{"compound": "Sr3Ga3Ge2TaO14", "space_group": "P321", "method": "DFT-HSE06", "calculated E_gap [eV]": 5.37}
{"compound": "monoclinic C4H4FN3O", "space_group": "P21/c, monoclinic", "method": "MACE-MPA-0+D3(BJ) (machine-learned potential)", "volume per atom [Å^3/atom]": 10.0, "lab value": "volume = 9.46 Å³/atom (150 K, diffraction)"}
{"compound": "SrPtPb", "space_group": "P213", "method": "SCAN+rVV10", "remark": "doubtful: it includes the strain energy of another functional's geometry", "enthalpy of formation [eV/atom]": -0.75}
{"compound": "orthorhombic MgCd3S3Se", "space_group": "Pmmm, orthorhombic", "system": "+0.75% biaxial strain in the (100) plane", "method": "optB88-vdW", "DOS near EF (about ±0.2 eV) [states/eV per atom]": 0.093, "elastic strain energy [meV atom⁻¹]": 0.947, "direction-averaged in-plane stress σip (positive for tension) [GPa]": 0.917}
{"compound": "tetragonal GdCoIn5", "space_group": "P4/mmm, tetragonal", "method": "PBEsol+U+SOC", "DOS near EF (about ±0.2 eV) [states/eV per atom]": 0.345, "maximum local spin moment [μB]": 6.892, "maximum magnitude of the site-projected orbital moment [μB]": 0.010}
{"compound": "hexagonal Sc3NiCu2Al3", "space_group": "P-62m, hexagonal", "method": "AM05", "DOS near EF (about ±0.2 eV) [states/eV per atom]": 0.573}
{"compound": "tetragonal FeV2InN", "space_group": "P4/mmm, tetragonal", "system": "on the lattice of FeCo2InN", "method": "PBEsol+DMFT", "largest screened d-shell local moment in the paramagnetic phase [μB]": 0.931, "largest instantaneous d-shell magnetic moment [μB]": 1.917, "m*/m_band": 1.872}
{"compound": "monoclinic Ru7Ga3", "space_group": "C2/m, monoclinic", "method": "DFT-r2SCAN", "calculated E_gap [eV]": 0.00}
{"compound": "tetragonal Fe4Ir2GaGe", "space_group": "P-4m2, tetragonal", "method": "DFT-PBEsol", "DOS near EF (about ±0.2 eV) [states/eV per atom]": 0.505, "spin polarization ratio near the Fermi energy [%]": -26.42, "G_VRH [GPa]": 68.42, "E_VRH [GPa]": 186.5, "C11 [GPa]": 355.2, "C12 [GPa]": 120.6}
{"compound": "KInC2O6", "space_group": "R-3", "method": "mBJ", "onset of the high-absorption region (α ≥ 10/μm) [eV]": 6.852, "589 nm reflectivity [%]": 4.134, "n(589 nm)": 1.510, "Im(ñ) at 589 nm": 0.000, "n(193 nm)": 1.743, "Im(ñ) at 193 nm": 0.012}
{"compound": "β-cristobalite SiO2", "space_group": "I-42d, tetragonal", "system": "+6.75% shear strain between [100] and [001]", "method": "HSE06+BSE", "binding energy E_bind of the lowest momentum-direct exciton [eV]": 1.307, "refractive index at λ = 589 nm from the Bethe–Salpeter equation": 1.522, "lab value": "unstrained SiO2 (amorphous, fused silica): refractive index = 1.55 (at 200 nm); unstrained SiO2 (α-quartz, P3121): exciton binding energy = 0.6 eV (single crystal, approximate, absorption edge minus first exciton peak)"}
{"compound": "tetragonal Ce2Co2SiGeH2", "space_group": "P4mm, tetragonal", "method": "DFT-PBEsol", "remark": "doubtful", "DOS near EF (about ±0.2 eV) [states/eV per atom]": 1.629}
{"compound": "trigonal Bi3RuFe2O9", "space_group": "P-3m1, trigonal", "method": "DFT-HSE06", "maximum local spin moment [μB]": 4.089}
{"compound": "hexagonal InB2", "space_group": "P6/mmm, hexagonal", "method": "PET-OMAD-S (machine-learned potential)", "volume per atom [Å^3/atom]": 12.2}
{"compound": "A-type Nd2O3", "method": "DFT-HSE06", "maximum local spin moment [μB]": 2.811, "lab value": "ordered moment = 1.87 μB (for Nd, give or take 0.1, at 0.28 K, by neutron diffraction, on a polycrystal)"}
{"compound": "trigonal LaAuCdAs2", "space_group": "P3m1, trigonal", "method": "PET-OMAD-S (machine-learned potential)", "remark": "without LO-TO splitting", "ω_max(Γ) [cm^-1]": 177}
{"compound": "monoclinic RuO4", "space_group": "C2/c, monoclinic", "system": "at 2 GPa", "method": "TASK", "CBM effective mass [m_0]": 2.62}
{"compound": "cubic Ba2UMnO6", "space_group": "Fm-3m, cubic", "method": "DFT-r2SCAN", "maximum local spin moment [μB]": 4.058}
{"compound": "triclinic Cu2Ga2Se2TeS", "space_group": "P1, triclinic", "method": "PET-OMAD-S (machine-learned potential)", "G_VRH [GPa]": 27.32, "E_VRH [GPa]": 72.02, "Voigt-Reuss-Hill Poisson ratio ν_VRH": 0.318, "speed of sound (longitudinal, polycrystalline) [km s⁻¹]": 4.296, "transverse wave speed cT in a polycrystalline solid [km s⁻¹]": 2.219, "Debye temperature from elastic constants [K]": 264.6}
{"compound": "trigonal Ga4NP3", "space_group": "P3m1, trigonal", "system": "+2% uniaxial strain along [1-100]", "method": "GFN1-xTB (tight binding)", "volume per atom [Å^3/atom]": 20.5}
{"compound": "hexagonal LaAu", "space_group": "P63/mmc, hexagonal", "system": "on the lattice of LaPt", "method": "DFT-PBEsol", "DOS near EF (about ±0.2 eV) [states/eV per atom]": 1.231, "avg. Fermi velocity vF [10⁵ m/s]": 3.039}
{"compound": "Cs2ThCl6", "space_group": "Fm-3m", "method": "DFT-r2SCAN", "Voigt-Reuss-Hill Poisson ratio ν_VRH": 0.289, "speed of sound (longitudinal, polycrystalline) [km s⁻¹]": 2.148, "transverse wave speed cT in a polycrystalline solid [km s⁻¹]": 1.171, "Debye temperature from elastic constants [K]": 118.5}
{"compound": "orthorhombic Rb2TlPO4", "space_group": "Imm2, orthorhombic", "method": "DFT-HSE06", "volume per atom [Å^3/atom]": 19.4}
{"compound": "trigonal PbHgSSe", "space_group": "P3m1, trigonal", "method": "MACE-MPA-0 (machine-learned potential)", "enthalpy of formation [eV/atom]": -0.24}